Simulation summary

formula, space group, case, theory, result, experiment
NaKSe, Pnma, -, HSE06, calculated least direct gap 3.11 eV, -
Rh4Sb3Te5, R3, -, r2SCAN, bulk modulus 109 GPa, -
SnTiO4, P-42_1m, -, r²SCAN+rVV10, density 5.70 g/cm³; energy above competing phases 41 meV/atom; cohesive energy 5.89 eV/atom, -
Hg(C5H3N6)2·2H2O, P2_1/c, -, r²SCAN+rVV10, volume 10.2 Å³/atom, "volume = 10.88 Å³/atom (296 K, diffraction)"
L12 Al3Ta, -, "(111) slab, slab: large", the study of adsorption in BEEF-vdW (on RPBE's structures), spread of the adsorption energy of O over BEEF-vdW's ensemble 0.34 eV, -
Zn2Pt6Li, P4_2/mnm, (301) slab, RPBE, adsorption energy of H by RPBE -0.61 eV; adsorption energy of OOH by RPBE 3.328 eV; adsorption energy of H less that of OOH by RPBE -3.93 eV, -
GaZnAgTe3, C222_1, -, r²SCAN+rVV10, energy of formation -0.37 eV/atom, -
Mn2Ba3O8, R-3m, -, "r²SCAN (on a learned potential's structures, which DFT didn't relax again where its forces were small, with any size correction from that potential's own relaxations)", migration barrier for interstitial Cu along the easiest path 0.583 eV, -
Pb3TiO5, P21, -, "derived from the study of a defect (r²SCAN, against HSE06's band edges), and from the study of self-trapping (r²SCAN, with the carrier's self-interaction removed)", cost of replacing a hole by a proton -0.92 eV, -
Hf3Sr2O8, C2/m, -, r²SCAN+rVV10, density 7.14 g/cm³; energy above competing phases 89 meV/atom; cohesive energy 7.26 eV/atom, -
Ta2ZrN, P4/nmm, -, "r²SCAN, harmonic", "lowest optical phonon at Γ (negative if imaginary) by r2SCAN 77 cm⁻¹; highest phonon at Γ without the LO shift by r2SCAN 553 cm⁻¹; lowest phonon among the waves that double the cell (negative if imaginary) by r2SCAN 37 cm⁻¹; most imaginary phonon (negative, or 0 if there is none) by r2SCAN 0 cm⁻¹; top of the phonon spectrum by r2SCAN 560 cm⁻¹; mean phonon frequency by r2SCAN 235 cm⁻¹", -
tetragonal WBaO4, -, -, "derived from HSE06, and from the study of self-trapping (r²SCAN, with the carrier's self-interaction removed), with any spin-orbit correction", "calculated band gap, with any spin-orbit shift, less the depth of the self-trapped hole's level 4.08 eV", -
Hf5ZrN5, C2/m, -, r²SCANh, calculated band gap 0.00 eV, -
Ti8SrBa7O24, I4mm, -, HSE06, calculated band gap with spin-orbit coupling 3.37 eV; density 5.90 g/cm³; energy above competing phases 4 meV/atom, -
NiAg2F4, P2_1/c, -, r2SCAN, energy of formation -1.64 eV/atom, -
AuLa4Te3, Cmmm, -, r2SCAN, volume 33.5 Å³/atom, -